Computed values

When hcp Mg in P63/mmc, hexagonal is calculated with DFT-r2SCAN, the phonon-limited basal-plane resistivity at 300 K is 4.431 μΩ-cm, the phonon-limited electrical resistivity ρc at 300 K is 3.748 μΩ-cm, the total EPC strength λ is 0.233 and the electronic mean free path at T = 300 K is 26.67 nm. As measured, Mg (P63/mmc) has a resistivity of 4.48 μΩ cm (hcp, in the basal plane, 298 K), a resistivity of 3.78 μΩ cm (single crystal, along c, at normal temperature) and an electron–phonon coupling constant of 0.28 (point-contact (transport-like) lambda, free-electron model, point-contact spectroscopy).
We ran DFT-PBEsol on fluorite-type AuGa2 (uniaxially strained by +3% along [001]) and found that its phonon-limited basal-plane resistivity at 300 K is 9.995 μΩ-cm, its phonon-limited electrical resistivity ρc at 300 K is 9.060 μΩ-cm, its total EPC strength λ is 0.522 and its electronic mean free path at T = 300 K is 11.34 nm. Measurements on unstrained AuGa2 (Fm-3m) find a resistivity of 13 μΩ cm (295 K, quoted from Jan et al.) and a resistivity of 12.9 μΩ cm (293 K, quoted from Jan and Pearson). Measurements on unstrained AuGa2 (fluorite, Fm-3m) find an electron–phonon coupling constant of 0.442 (single crystal, by McMillan's formula, from measured Tc, assuming mu* = 0.1).
We ran DFT-r2SCAN on Zr2Ni in I4/mcm, tetragonal and found that its phonon-limited basal-plane resistivity at 300 K is 74.53 μΩ-cm, its phonon-limited electrical resistivity ρc at 300 K is 110.1 μΩ-cm, its total EPC strength λ is 0.747 and its electronic mean free path at T = 300 K is 2.215 nm.
We ran DFT-r2SCAN on rock-salt ScS (uniaxially strained by +1.6% along [001]) (remark: doubtful) and found that its phonon-limited basal-plane resistivity at 300 K is 37.57 μΩ-cm. In experiments on unstrained ScS (Fm-3m), the resistivity is 20 μΩ cm (300 K).
We ran DFT-PBEsol on In3N2P in P3m1, trigonal (remark: doubtful) and found that its phonon-limited basal-plane resistivity at 300 K is 39.75 μΩ-cm, its phonon-limited electrical resistivity ρc at 300 K is 75.78 μΩ-cm, its total EPC strength λ is 0.187 and its electronic mean free path at T = 300 K is 23.23 nm.
We ran DFT-PBEsol on 4H hexagonal Ag (biaxially strained by -3% in the (0001) plane) and found that its phonon-limited basal-plane resistivity at 300 K is 1.552 μΩ-cm, its phonon-limited electrical resistivity ρc at 300 K is 1.770 μΩ-cm, its total EPC strength λ is 0.121 and its electronic mean free path at T = 300 K is 53.08 nm. Experiment gives unstrained Ag (Fm-3m) a resistivity of 1.63 μΩ cm (293 K), a resistivity of 1.59 μΩ cm (bulk) and an electron–phonon coupling constant of 0.13 (recommended thermodynamic lambda).
When W3Nb2 in R-3m, rhombohedral (using the W3Mo2 cell parameters) is calculated with DFT-PBEsol, the phonon-limited basal-plane resistivity at 300 K is 3.896 μΩ-cm, the phonon-limited electrical resistivity ρc at 300 K is 4.092 μΩ-cm, the total EPC strength λ is 0.217 and the electronic mean free path at T = 300 K is 21.54 nm.
We ran DFT-PBEsol on RuCu in P-6m2 (remark: doubtful) and found that its phonon-limited basal-plane resistivity at 300 K is 13.73 μΩ-cm and its electronic mean free path at T = 300 K is 3.729 nm.
When Nb2AlC MAX phase in P63/mmc (at 6 GPa) is calculated with DFT-PBEsol, the phonon-limited basal-plane resistivity at 300 K is 10.29 μΩ-cm, the phonon-limited electrical resistivity ρc at 300 K is 52.68 μΩ-cm, the total EPC strength λ is 0.317 and the electronic mean free path at T = 300 K is 10.02 nm. When Nb2AlC (P63/mmc) at ambient pressure is measured, the resistivity is 29 μΩ cm (300 K) and the resistivity is 39 μΩ cm (295 K).
When B2 TiRu in Pm-3m (+1% biaxial strain in the (001) plane) is calculated with DFT-r2SCAN, the phonon-limited basal-plane resistivity at 300 K is 5.686 μΩ-cm, the phonon-limited electrical resistivity ρc at 300 K is 5.612 μΩ-cm, the total EPC strength λ is 0.130 and the electronic mean free path at T = 300 K is 35.93 nm.
When α-Al (uniaxial ε_[001] = +2%, ε⊥ = 0) is calculated with DFT-r2SCAN, the phonon-limited basal-plane resistivity at 300 K is 2.311 μΩ-cm, the phonon-limited electrical resistivity ρc at 300 K is 2.274 μΩ-cm, the total EPC strength λ is 0.402 and the electronic mean free path at T = 300 K is 25.07 nm. Experiment gives unstrained Al (Fm-3m) a resistivity of 2.6 μΩ cm (bulk), a resistivity of 2.7 μΩ cm and an electron–phonon coupling constant of 0.38 (by McMillan's formula, inverted McMillan formula from Tc and the Debye temperature).
We ran DFT-PBEsol on Ti2CSn MAX phase in P63/mmc, hexagonal and found that its phonon-limited basal-plane resistivity at 300 K is 10.94 μΩ-cm, its phonon-limited electrical resistivity ρc at 300 K is 24.14 μΩ-cm, its total EPC strength λ is 0.245 and its electronic mean free path at T = 300 K is 10.64 nm.
When SrAl2Si2 in P-3m1, trigonal is calculated with DFT-PBEsol (remark: doubtful), the phonon-limited basal-plane resistivity at 300 K is 42.92 μΩ-cm, the phonon-limited electrical resistivity ρc at 300 K is 111.6 μΩ-cm, the total EPC strength λ is 0.214 and the electronic mean free path at T = 300 K is 13.25 nm.
We ran DFT-PBEsol on ZrTi2C3 in P-3m1, trigonal and found that its phonon-limited basal-plane resistivity at 300 K is 15.60 μΩ-cm, its phonon-limited electrical resistivity ρc at 300 K is 13.70 μΩ-cm, its total EPC strength λ is 0.199 and its electronic mean free path at T = 300 K is 19.66 nm.
When PtCu in P-6m2, hexagonal is calculated with DFT-PBEsol, the phonon-limited basal-plane resistivity at 300 K is 3.514 μΩ-cm, the phonon-limited electrical resistivity ρc at 300 K is 7.164 μΩ-cm, the total EPC strength λ is 0.178 and the electronic mean free path at T = 300 K is 19.84 nm.
When TaWSi4 in P4/mmm is calculated with DFT-PBEsol, the phonon-limited basal-plane resistivity at 300 K is 11.11 μΩ-cm, the phonon-limited electrical resistivity ρc at 300 K is 39.41 μΩ-cm, the total EPC strength λ is 0.181 and the electronic mean free path at T = 300 K is 15.87 nm.
When LaPt5 in P6/mmm is calculated with DFT-r2SCAN, the phonon-limited basal-plane resistivity at 300 K is 32.70 μΩ-cm, the phonon-limited electrical resistivity ρc at 300 K is 14.95 μΩ-cm, the total EPC strength λ is 0.472 and the electronic mean free path at T = 300 K is 5.037 nm.
When YAuSn in P63mc, hexagonal (using the YAuGe cell parameters) is calculated with DFT-PBEsol (remark: doubtful), the phonon-limited basal-plane resistivity at 300 K is 31.44 μΩ-cm, the phonon-limited electrical resistivity ρc at 300 K is 90.19 μΩ-cm, the total EPC strength λ is 0.380 and the electronic mean free path at T = 300 K is 72.10 nm.
When hcp Cd in P63/mmc is calculated with DFT-PBEsol, the phonon-limited basal-plane resistivity at 300 K is 7.309 μΩ-cm, the phonon-limited electrical resistivity ρc at 300 K is 8.861 μΩ-cm, the total EPC strength λ is 0.426 and the electronic mean free path at T = 300 K is 16.38 nm. In the lab, it shows a resistivity of 6.82 μΩ cm (in the basal plane, 293 K), a resistivity of 7.79 μΩ cm (hexagonal, single crystal, along c, 273 K) and an electron–phonon coupling constant of 0.38 (hcp).
When LaRhGe3 in I4mm is calculated with DFT-PBEsol, the phonon-limited basal-plane resistivity at 300 K is 24.33 μΩ-cm, the phonon-limited electrical resistivity ρc at 300 K is 22.86 μΩ-cm, the total EPC strength λ is 0.335 and the electronic mean free path at T = 300 K is 8.729 nm. When it is measured, the electron–phonon coupling constant is 0.34 (body-centred tetragonal, non-centrosymmetric, single crystal, by McMillan's formula, specific heat with McMillan inversion).
When cubic LaH2 (biaxially strained by -0.5% in the (001) plane) is calculated with DFT-PBEsol, the phonon-limited basal-plane resistivity at 300 K is 15.98 μΩ-cm, the phonon-limited electrical resistivity ρc at 300 K is 16.54 μΩ-cm, the total EPC strength λ is 0.197 and the electronic mean free path at T = 300 K is 10.57 nm. In the lab, unstrained LaH2 (Fm-3m) shows a resistivity of 30 μΩ cm (295 K).
When MAX-phase Ti2CGe (at a pressure of 9 GPa) is calculated with DFT-PBEsol, the phonon-limited basal-plane resistivity at 300 K is 12.49 μΩ-cm, the phonon-limited electrical resistivity ρc at 300 K is 13.55 μΩ-cm, the total EPC strength λ is 0.264 and the electronic mean free path at T = 300 K is 10.90 nm. Measurements on Ti2CGe (211 MAX phase, P63/mmc) at ambient pressure find a resistivity of 30 μΩ cm (300 K).
We ran DFT-r2SCAN on fcc Pd (biaxially strained by +2.25% in the (001) plane) and found that its phonon-limited basal-plane resistivity at 300 K is 9.551 μΩ-cm, its phonon-limited electrical resistivity ρc at 300 K is 10.15 μΩ-cm, its total EPC strength λ is 0.425 and its electronic mean free path at T = 300 K is 7.417 nm. Measurements on unstrained Pd (Fm-3m) find a resistivity of 10.5 μΩ cm (electrical conductivity). Measurements on unstrained Pd (fcc, Fm-3m) find a resistivity of 10.2 μΩ cm (298 K).
We ran DFT-r2SCAN on Mo2AsP in P-6m2, hexagonal (using the Ta2AsP cell parameters) and found that its phonon-limited basal-plane resistivity at 300 K is 22.27 μΩ-cm, its phonon-limited electrical resistivity ρc at 300 K is 15.04 μΩ-cm, its total EPC strength λ is 0.336 and its electronic mean free path at T = 300 K is 6.634 nm.